DFT results

Task: estimate the DFT (r2SCAN) result for trigonal CsF₆RbSe (P3m1).
Answer: ρ 4.272 g cm⁻³, nearest-neighbor distance averaged over all atoms 2.185 Å, a 6.217 Å and ⟨d⟩ from the Se site to its 6 NNs 1.949 Å

Q: What does DFT-PBEsol give for trigonal AsIn₃P₂ (P-3m1) (+1% axial strain in the [0001] direction)?
A: The basal-plane resistivity due to electron-phonon scattering at room temperature is 30.52 micro-ohm cm, the ρph(300 K) along c is 30.71 micro-ohm cm, the λ is 0.909 and the mean free path of electrons at room temperature is 3.896 nm.

Q: What does DFT (LDA) give for orthorhombic InO₄Ta (Cmmm)?
A: The volume per atom is 12 Å³ per atom.
Measurements on InO4Ta (P2/c) find a volume of 11.98 Å³/atom (diffraction).

Task: estimate the hybrid DFT (HSE06) result for tetragonal CCdN₂ (I-42d) (+1.5% equibiaxial strain in (100)).
Answer: min. optical phonon freq. at Γ (imag. as negative) 34.86 cm^-1

Task: estimate the hybrid DFT (HSE06) result for NiCN2 (R-3m) (-3% biaxial strain in the (0001) plane).
Answer: a 3.077 Å, length of lattice vector c 14.02 Å, ρ 4.277 g cm⁻³, nearest-neighbor distance averaged over all atoms 1.439 Å, minimum first-shell coordination distance d_min of Ni 2.099 Å and longest center-to-vertex distance in the Ni coordination polyhedron 2.099 Å

Task: estimate the hybrid DFT (HSE06) result for hexagonal HSY (P6₃/mmc) (+2% equibiaxial strain in (11-20)).
Answer: min. optical phonon freq. at Γ (imag. as negative) 115.3 cm^-1

Q: What does hybrid DFT (HSE06) give for tetragonal CsH₄KRb₂ (P4/mmm) (-4.5% equibiaxial strain in (001)) (remark: without LO-TO splitting)?
A: The highest optical phonon frequency at Γ is 743 cm^-1.

Task: estimate the HSE06+D3 result for C2BiO3 (C2/m) (-1.6% biaxial strain in the (100) plane).
Answer: calculated bandgap energy 3.5 eV